First-principles data

When CsTlO2 (P63/mmc) is calculated with HSE06+D3, the enthalpy of formation is -0.99 eV atom⁻¹.
We ran r²SCAN on monoclinic Cu4PtO5 (P2/m, monoclinic) and found that its enthalpy of formation is -0.71 eV atom⁻¹.
We ran PBEsol+DMFT at 600 K with a fixed double counting, paramagnetic on orthorhombic GdFe4Ga2Al6 (Immm, orthorhombic) (double counting: fixed, kelvin: 600) and found that its band gap of the paramagnetic state from DMFT is 0.0 eV, its m*/m_band (DMFT) is 2.8, its DMFT Sommerfeld coefficient per mole of formula units is 142.8 mJ/(mol K²), its largest PM-state long-lived site magnetic moment along one axis calculated with DMFT is 1.1 μ_B and its maximum DMFT instantaneous local moment √⟨m_z²⟩ is 1.98 μ_B.
We ran r²SCAN on hexagonal BaAc2O4 (P6_3/mmc, hexagonal) and found that its mass density is 8.02 g/cm^3, its decomposition energy ΔE_d (compound minus competing phases) is 32 meV/atom and its cohesive energy of the solid is 6.24 eV atom⁻¹.
When orthorhombic EuFeC2 (Amm2, orthorhombic) is calculated with r²SCAN, the volumetric elastic modulus is 106 GPa, the elastic shear modulus is 77 GPa and the Young's modulus is 187 GPa.
When BiNiO3 (R3) is calculated with r²SCAN, the mass density is 9.19 g/cm^3, the decomposition energy ΔE_d (compound minus competing phases) is 32 meV/atom and the cohesive energy of the solid is 4.24 eV atom⁻¹.
We ran r²SCAN on cubic MgTi2O4 (Fd-3m, cubic) and found that its mass density is 4.01 g/cm^3, its decomposition energy ΔE_d (compound minus competing phases) is 23 meV/atom, its cohesive energy of the solid is 6.30 eV atom⁻¹ and its electronic density of states at the Fermi level N(E_F) is 0.48 per eV per atom. Experimentally, MgTi2O4 (Fd-3m) has a density of 4.05 g/cm³ (spinel, pycnometry).
We ran r²SCAN on rhombohedral ferrous hydroxychloride (Fe2(OH)3Cl) (R-3, rhombohedral) and found that its mass density is 3.26 g/cm^3, its decomposition energy ΔE_d (compound minus competing phases) is 34 meV/atom and its cohesive energy of the solid is 4.07 eV atom⁻¹.
When rhombohedral strontium hexafluorotitanate (SrTiF6) (R3, rhombohedral) is calculated with PBE0, the computed E_g^dir is 8.12 eV, the mass density is 3.12 g/cm^3 and the decomposition energy ΔE_d (compound minus competing phases) is 84 meV/atom.
We ran PBE on tetragonal Li2MgTiO4 (P4/nmm, tetragonal) and found that its mass density is 3.43 g/cm^3, its decomposition energy ΔE_d (compound minus competing phases) is 26 meV/atom and its cohesive energy of the solid is 5.44 eV atom⁻¹.
We ran r2SCAN+rVV10 on rhombohedral KZn4P3 (R-3m, rhombohedral) and found that its mass density is 4.16 g/cm^3 and its cohesive energy of the solid is 2.68 eV atom⁻¹.
When tetragonal Pd2OF2 (I4_1/amd, tetragonal) is calculated with r²SCAN, the average volume per atom is 18.8 Å³ per atom.
We ran r²SCAN on tetragonal lanthanum chromate(V) (LaCrO4) (I4_1/amd, tetragonal) and found that its largest atom-resolved magnetic moment is 0.73 μ_B, its saturation magnetisation μ_0M_s is 0.00 T and its ferromagnetic stabilization energy relative to the lowest competing magnetic order is -11 meV per magnetic atom.
When tetragonal ThPtGe (I4_1md, tetragonal) is calculated with r²SCAN, the enthalpy of formation is -1.17 eV atom⁻¹.
We ran r²SCAN on orthorhombic copper(I) bromide (CuBr) (Fddd, orthorhombic) and found that its average volume per atom is 22.3 Å³ per atom. When CuBr (F-43m) is measured, the volume is 23.09 Å³/atom (diffraction).
We ran r²SCAN on triclinic Mn2VO4 (P-1, triclinic) and found that its mass density is 4.88 g/cm^3 and its cohesive energy of the solid is 5.49 eV atom⁻¹.